First-principles data

According to HSE06@PBE, ordered In0.5Ga0.5N [P-4m2] (uniaxially strained by -1.2% along [001]) has a calculated direct gap Eg,dir of 1.399 eV. Measurements on In0.5Ga0.5N (alloy, wurtzite, P63mc) find a band gap of 1.75 eV (film, 295 K, optical absorption).

At the DFT (PBEsol) level, B2 RuSi shows a V/N of 12 Å³/atom.